yellow-phase RbSnI3 (Pnma): calculated and measured properties

Volume. Experiment gives 41.84 Å³/atom (diffraction). Calculations give 39.63 Å³/atom with HSE06+D3 and 41.26 Å³/atom with r2SCAN+rVV10.